Computed values

When orthorhombic InTe2 (#63) is calculated with HSE, the theoretical band gap is 0.00 eV.

We ran GGA-PBEsol on orthorhombic ZrWSi (#62) and found that its theoretical band gap is 0.00 eV.

When KCuZnTe2 (I-4m2) is calculated with HSE, the theoretical band gap is 1.80 eV.

We ran r²SCAN on orthorhombic Rh6AgIn5 (#65) and found that its theoretical band gap is 0.00 eV.

When tetragonal NaAgAl2Se4 (#82) is calculated with DD-r2SCANH with spin-orbit coupling, the theoretical band gap is 3.47 eV.

When tetragonal Ba7TiW8O32 (#82) is calculated with B3LYP, the theoretical band gap is 3.00 eV.

Experiment gives LiGaTe2 (I-42d) a band gap of 2.41 eV. When chalcopyrite LiGaTe2 (I-42d) is calculated with HSE, the theoretical band gap is 2.53 eV.

We ran G0W0 with spin-orbit coupling on LaGaTeO6 (P-31c) and found that its theoretical band gap is 6.06 eV.

When trigonal BiCuTe2 (#156) is calculated with HSE06 with spin-orbit coupling, the theoretical band gap is 0.00 eV.

We ran r²SCAN on monoclinic Na2AgF4 (#14) and found that its theoretical band gap is 1.26 eV.

We ran r²SCAN on orthorhombic SrMg4Zn (#51) and found that its theoretical band gap is 0.00 eV.

We ran G0W0 with spin-orbit coupling on anti-K2NiF4-type Ba4As2O and found that its theoretical band gap is 1.54 eV.

When ScInS3 (Cmc21) is calculated with DD-RSH-CAM with spin-orbit coupling, the theoretical band gap is 3.38 eV.

When cubic Sc4Bi3 (#220) is calculated with r²SCAN, the theoretical band gap is 0.00 eV.

When rhombohedral Pb6IrO12 (#148) is calculated with r²SCAN, the theoretical band gap is 0.00 eV.

We ran HSE on orthorhombic Bi2TeS2 (#62) and found that its theoretical band gap is 1.54 eV.

When 3R-molybdenum disulphide is calculated with G0W0 with spin-orbit coupling, the theoretical band gap is 1.37 eV.

We ran r²SCAN on Cu2HgSiSe3S (Cm) and found that its theoretical band gap is 0.36 eV.

We ran HSE on tetragonal KZn4P3 (#123) and found that its theoretical band gap is 1.07 eV.

When orthorhombic AlSiCN (#26) is calculated with HSE, the theoretical band gap is 2.85 eV.

Measurements on Bi1.5In0.5Se3 (alloy, R-3m) find a band gap of 0.6 eV (film, optical). When Bi3InSe6 (R3m) is calculated with HSE, the theoretical band gap is 0.79 eV.

We ran HSE on trigonal Li6HfZr2N6 (#162) and found that its theoretical band gap is 2.81 eV.

When tetragonal Ba3SiO5 (tribarium silicate) (#140) is calculated with r2SCAN0, the theoretical band gap is 6.04 eV.

When orthorhombic Sr2BiVO6 (#36) is calculated with HSE, the theoretical band gap is 4.24 eV.

When double perovskite Ba2ZnMoO6 is calculated with an optimally tuned hybrid with spin-orbit coupling, the theoretical band gap is 3.87 eV.

When orthorhombic CdZn4TeSe4 (#44) is calculated with r²SCAN, the theoretical band gap is 1.03 eV.

We ran r²SCAN on MnAl2 (Immm) and found that its theoretical band gap is 0.00 eV.

Measurements on Ta2C (P-3m1) find a band gap of 0 eV (a metal, no gap). When alpha-Ta2C (P-3m1) is calculated with r²SCAN, the theoretical band gap is 0.00 eV.

When rhombohedral Cs3CuS2 (#167) is calculated with HSE, the theoretical band gap is 2.95 eV.

We ran evGW0 on rhombohedral TiNb3O6 (#148) and found that its theoretical band gap is 1.43 eV.

We ran r2SCAN+rVV10 on rhombohedral MgGe2Te4 (#166) (spin-unpolarized) and found that its theoretical band gap is 0.00 eV.

We ran HSE on tetragonal HoAgTe2 (#113) (remark: 4f levels left out) and found that its theoretical band gap is 1.41 eV.